{"formula": "ilmenite-type ZnSiO3", "sg": "R-3", "xc": "GGA-PBE", "calculated density [g/cm^3]": 5.028, "mean NN distance [Å]": 1.833, "length of lattice vector a [Å]": 4.806, "cell parameter along the c axis [Å]": 14.01, "average distance from the Si site to its 6 nearest neighbors [Å]": 1.810, "lab value": "density = 5.253 g/cm³ (ilmenite, X-ray density, powder X-ray diffraction), a = 4.746, c = 13.757 Å (ilmenite)"}
{"formula": "Sn5Bi", "sg": "R-3m", "xc": "GGA-PBE", "calculated density [g/cm^3]": 6.978, "mean NN distance [Å]": 3.151, "length of lattice vector a [Å]": 4.499, "cell parameter along the c axis [Å]": 32.69, "average first-shell bond length around the Sn site [Å]": 3.402}
{"formula": "CaPbHf2O6", "sg": "P4/mmm", "xc": "GGA-PBEsol", "calculated density [g/cm^3]": 8.540, "mean NN distance [Å]": 2.201, "length of lattice vector a [Å]": 4.082, "cell parameter along the c axis [Å]": 8.172, "average distance from the Hf site to its 6 nearest neighbors [Å]": 2.042}
{"formula": "MgIr6Ga6", "sg": "P6/mmm", "xc": "GGA-PBEsol", "calculated density [g/cm^3]": 13.08, "mean NN distance [Å]": 2.546, "length of lattice vector a [Å]": 5.394, "cell parameter along the c axis [Å]": 8.041, "average distance from the Ir site to its 10 nearest neighbors [Å]": 2.657}
{"formula": "VTiC2", "sg": "P-6m2", "xc": "r²SCAN", "calculated density [g/cm^3]": 5.354, "mean NN distance [Å]": 2.096, "length of lattice vector a [Å]": 3.051, "cell parameter along the c axis [Å]": 4.725, "average distance from the Ti site to its 6 nearest neighbors [Å]": 2.175}
{"formula": "La2FeAl3", "sg": "R-3m", "xc": "GGA-PBE", "calculated density [g/cm^3]": 5.383, "mean NN distance [Å]": 2.963, "length of lattice vector a [Å]": 5.696, "cell parameter along the c axis [Å]": 13.65, "average distance from the La site to its 16 nearest neighbors [Å]": 3.353}
{"formula": "Cs2TaNbS6", "sg": "Fm-3m", "xc": "GGA-PBE", "calculated density [g/cm^3]": 5.058, "mean NN distance [Å]": 2.668, "length of lattice vector a [Å]": 9.869, "average distance from the Cs site to its 12 nearest neighbors [Å]": 3.489}
{"formula": "Pb3HfTi2O9", "sg": "Cmmm", "xc": "r²SCAN", "calculated density [g/cm^3]": 8.955, "mean NN distance [Å]": 2.099, "length of lattice vector a [Å]": 5.657, "unit cell dimension b [Å]": 16.96, "cell parameter along the c axis [Å]": 4.020, "average distance from the Hf site to its 6 nearest neighbors [Å]": 2.052}
{"formula": "GaAl5N6", "sg": "P3m1", "xc": "GGA-PBEsol", "calculated density [g/cm^3]": 3.757, "mean NN distance [Å]": 1.897, "length of lattice vector a [Å]": 3.110, "cell parameter along the c axis [Å]": 15.23, "average distance from the N site to its 4 nearest neighbors [Å]": 1.904}
{"formula": "Al3InP4", "sg": "Pm-3m", "xc": "GGA-PBEsol", "calculated density [g/cm^3]": 3.861, "mean NN distance [Å]": 2.581, "length of lattice vector a [Å]": 5.161, "average distance from the P site to its 6 nearest neighbors [Å]": 2.581}
{"formula": "In2NSe", "sg": "R-3m", "xc": "GGA-PBE", "calculated density [g/cm^3]": 7.187, "mean NN distance [Å]": 2.570, "length of lattice vector a [Å]": 3.699, "cell parameter along the c axis [Å]": 18.87, "average distance from the Se site to its 6 nearest neighbors [Å]": 2.853}
{"formula": "WC-type TaC", "xc": "GGA-PBEsol", "calculated density [g/cm^3]": 14.17, "mean NN distance [Å]": 2.256, "length of lattice vector a [Å]": 3.022, "cell parameter along the c axis [Å]": 2.859, "average distance from the C site to its 6 nearest neighbors [Å]": 2.256, "lab value": "TaC (Fm-3m): density = 14.48 g/cm³ (theoretical density)"}
{"formula": "ZnSnO3", "sg": "Pnma", "xc": "GGA-PBEsol", "calculated density [g/cm^3]": 6.961, "mean NN distance [Å]": 2.016, "length of lattice vector a [Å]": 5.323, "unit cell dimension b [Å]": 7.832, "cell parameter along the c axis [Å]": 5.312, "closest interatomic contact involving tin [Å]": 2.039}
{"formula": "KCdCO3F", "sg": "P-6m2", "xc": "GGA-PBE", "calculated density [g/cm^3]": 3.720, "mean NN distance [Å]": 1.785, "length of lattice vector a [Å]": 5.137, "cell parameter along the c axis [Å]": 4.502, "average distance from the Cd site to its 8 nearest neighbors [Å]": 2.494, "lab value": "a = 5.129, c = 4.428 Å (hexagonal KCaCO3F-type, 300 K, powder XRD)"}
{"formula": "Cd3Al2O6", "sg": "R3m", "xc": "GGA-PBEsol", "calculated density [g/cm^3]": 5.893, "mean NN distance [Å]": 2.021, "length of lattice vector a [Å]": 3.226, "cell parameter along the c axis [Å]": 45.68, "average first-shell bond length around the Al site [Å]": 1.974}
{"formula": "hcp Mg", "xc": "GGA-PBEsol", "calculated density [g/cm^3]": 1.794, "mean NN distance [Å]": 3.168, "length of lattice vector a [Å]": 3.168, "cell parameter along the c axis [Å]": 5.177, "average distance from the Mg site to its 12 nearest neighbors [Å]": 3.169, "lab value": "density = 1741 kg/m³ (hcp), a = 3.209, c = 5.211 Å (hcp)"}